First-principles data

WC predicts that B1 AlN (remark: doubtful: it includes the strain energy of another functional's geometry) has an E − EWZ of 119.8 meV atom⁻¹. MACE-MPA-0 (machine-learned potential) gives LaMn2Li3 intermetallic (space group P6/mmm, #191) (remark: not the ground state) a cell volume per atom of 18.9 A^3/atom. rVV10 gives copper fluoride (CuF2) (space group Pbca, #61) (-1% uniaxial strain along [100]) a highest spin magnetic moment among all atomic sites of 0.642 Bohr magnetons, a total energy per atom referenced to zero strain of 0.278 meV atom⁻¹ and a tension-positive uniaxial stress of -0.666 GPa. In the lab, unstrained CuF2 (monoclinic distorted rutile, P21/c) shows an ordered moment of 0.75 μB (for Cu, neutron powder diffraction). PBEsol gives palladium nickel germanide (PdNi3Ge4) (space group Pm, #6) a cell volume per atom of 13.8 A^3/atom.